formula, space group, case, functional, cell volume per atom [A^3/atom], expt.
TaWGe2Si2, C2/m, -, DFT-HSE06, 14.7, -
Cu1 Ta5, C2/m, -, r²SCAN+rVV10, 16.9, -
CsMgAuSe2, Cmme, -, DFT-r2SCAN, 30.2, -
chalcopyrite zinc tin nitride, -, -, DFT-r2SCAN, 13.5, -
Al3 Ga1 Sb4, Amm2, -, PET-MAD-S 1.6 (machine-learned potential), 29.4, -
Hf1 Sc2 Te4, Cmmm, -, DFT-HSE06, 27.6, -
ScNiSn, P63mc, -, DFT-PBEsol, 17.7, ScNiSn (Pnma): volume 18.03 Å³/atom (diffraction)
Pt1 Rh1 Ti1, Imm2, -, PET-OMAD-S (machine-learned potential), 14.5, -
Ge1 W1, P2_13, -4.5% uniaxial strain along [111], DFT-PBEsol, 14.9, -
Ca2CrSbO6, C2/m, -, DFT-HSE06, 11.5, -
B4 Nb1, P6_3/mmc, -, DFT-r2SCAN, 8.8, -
Mo4 S5 Se3, Cm, -, rVV10, 19.6, -
Hf3 Pt1 Zn2, P-3m1, -, optB86b-vdW, 17.8, -
Cu7 Si1, Fm-3m, +0.5% uniaxial strain along [110], r²SCAN+rVV10, 11.4, -
AgCu2AsTe4, I-42m, +0.8% biaxial strain in the (001) plane, DFT-HSE06, 28.4, -
Ga1 N2 Sn1 Ti4, P-6m2, -, r²SCAN+SOC, 13.6, -
S3 Sb6 Se2 Te4, Cm, at 4.5 GPa, optB88-vdW, 27.6, -
C2 Nb2 Zr1, Immm, -, DFT-PBEsol, 13.8, -
As2O3, P31c, -, DFT-HSE06, 16.6, As2O3 (P21/c): volume 16.56 Å³/atom (diffraction)
PbGe2, P-3m1, -, AM05, 29.0, -
ScZr2Mg, I-4m2, -, DFT-r2SCAN, 22.8, -
MgGa2Se4, P-42m, -, DFT-r2SCAN, 25.4, -
La1 Ti2 Zn1, P4mm, -, DFT-r2SCAN, 20.8, -
MoRu2Si, P4/mmm, -, DFT-r2SCAN, 13.5, -